DFT results

GaMnCu2 in Fm-3m (up-up-down-down spin configuration) was studied in MS-B86bl, where its maximum local spin moment equals 3.825 μB.
RhNiAgCl6 in P-31m (same cell size and shape as KNiRhCl6) was studied in M05-2X, where its maximum local spin moment equals 1.735 μB.
2H delafossite copper(I) chromite (udud magnetic order) was studied in LDA+U, where its maximum local spin moment equals 2.502 μB and its E − E(FM start) equals -0.130 meV per Cr atom. Experimentally, CuCrO2 (R-3m) has an ordered moment of 2.8 μB (single crystal, for Cr, 5 K, neutron diffraction).
NpB6 (neptunium hexaboride) in P4/mmm was studied in PBEsol+SOC, where its maximum local spin moment equals 3.355 μB and its largest single-atom μ_orb (magnitude) equals 2.834 μB.
MoRb4S4 in P-43m was studied in DFT-LDA, where its maximum local spin moment equals 1.269 μB.
SrBiFeZrO6 in R3 was studied in MS2 (remark: not the ground state), where its maximum local spin moment equals 0.867 μB.
Within DFT (PBEsol), AuPd4Fe in Pmmm (parallel spin configuration) is found to have a maximum local spin moment of 3.174 μB, a DOS near EF (about ±0.4 eV) of 0.920 states/eV per atom and a spin polarisation near the Fermi level of -24.91 %.
FeNaH3 in P63/mmc (udud magnetic order) was studied in HSE06 hybrid DFT, where its maximum local spin moment equals 0.000 μB.
VZrHfTe6 in Cm (AFM, alternating (110) planes) was studied in HSE06+D3(BJ), where its maximum local spin moment equals 2.026 μB.
Within HSE06 hybrid DFT, FeSr2AsO6 in I4/m (AFM, alternating (110) planes) is found to have a maximum local spin moment of 4.168 μB and a median optical excitation energy of 9.505 eV.
MnTe in I-4m2 was studied in r²SCAN-L, where its maximum local spin moment equals 4.269 μB. Measurements on MnTe (hexagonal NiAs type, P63/mmc) find an ordered moment of 4.8 μB (for Mn, neutron diffraction).
C10H14N4NiO10 in P-1 was studied in vdW-DF-cx, where its maximum local spin moment equals 1.553 μB.
Within r²SCAN+rVV10, MnPdPtO6 in P-31c (spins alternating (0001) planes) is found to have a maximum local spin moment of 2.912 μB and an E − EFM (FM-initialized reference) of 0.94 meV per Mn atom.
CrRbSe2O8 in P-3 (parallel spin configuration) was studied in PBE0-1/3, where its maximum local spin moment equals 2.856 μB.
NiWO4 (nickel(II) tungstate) in P2/c was studied in HSE06 hybrid DFT, where its maximum local spin moment equals 1.730 μB. Experiment gives NiWO4 (P2/c) an ordered moment of 2.25 μB (single crystal, for Ni, single-crystal neutron diffraction).
Within r2SCAN meta-GGA, IrBa3O6 in C2/m ((010) in-plane biaxial strain of +2.4%) (remark: doubtful: two programs disagree under PBEsol) is found to have a maximum local spin moment of 1.651 μB and an energy difference ΔE with respect to the unstrained lattice of 8.084 meV atom⁻¹.
Within r2SCAN meta-GGA, MnGe4S5 in I4 (spins alternating (001) planes) is found to have a maximum local spin moment of 4.250 μB.
Within HSE06 hybrid DFT, CuCr4AlSe8 in F-43m (+2% uniaxial strain along [110], other dimensions held) is found to have a maximum local spin moment of 3.212 μB.
CoCaSr2S6 in P21/c (FM spin arrangement) was studied in r2SCAN meta-GGA, where its maximum local spin moment equals 1.095 μB.
Within MS1, CmS2 in P21/m (uniaxial strain ε = -1.6% along [001]) is found to have a maximum local spin moment of 6.747 μB.
Within HSE06 hybrid DFT, TlMoOCl4 in C2 is found to have a maximum local spin moment of 0.860 μB.
Within HSE03, AuCr2Se4 in Fd-3m is found to have a maximum local spin moment of 3.170 μB.
Within DFT (PBEsol), Cd2CrAl3O8 in R-3m is found to have a maximum local spin moment of 2.421 μB.
VCrRbCl6 in P-31c (+1.5% biaxial strain in (0001), no Poisson relaxation) was studied in HSE06 hybrid DFT, where its maximum local spin moment equals 3.008 μB, its energy difference ΔE with respect to the unstrained lattice equals 3.092 meV atom⁻¹ and its mean in-plane stress σ∥ (positive = tensile) equals 0.921 GPa.
NaNiO2 in P2/c was studied in DFT (PBEsol), where its maximum local spin moment equals 0.344 μB. Measurements on NaNiO2 (monoclinic Jahn-Teller distorted layered structure, C2/m) find an ordered moment of 1 μB (powder, for Ni, neutron diffraction).
Sr2FeTaO6 in P4/mmm (+1% biaxial strain in the (001) plane) was studied in N12-SX, where its maximum local spin moment equals 4.144 μB.
Within LAK, MoRb2OCl5 in I4mm (same cell size and shape as K2MoOCl5) is found to have a maximum local spin moment of 0.901 μB.
Within HSE06+D3, GaFeI6 in Cm is found to have a maximum local spin moment of 3.828 μB.
InRuCaBaO6 in F-43m was studied in DFT (PBEsol) (remark: not the ground state), where its maximum local spin moment equals 1.625 μB.
Within DD-RSH-CAM, C12H36Cl12O6S6Tc3 in P-1 (at 3 GPa) is found to have a maximum local spin moment of 2.663 μB.
Within HSE06 hybrid DFT, Zr2Pr2O5S2 in I4/mmm (+3% biaxial strain in (001), no Poisson relaxation) is found to have a maximum local spin moment of 1.906 μB.
NiAg2Mn2O6 in R3 (at 4 GPa) was studied in r2SCAN meta-GGA, where its maximum local spin moment equals 2.830 μB.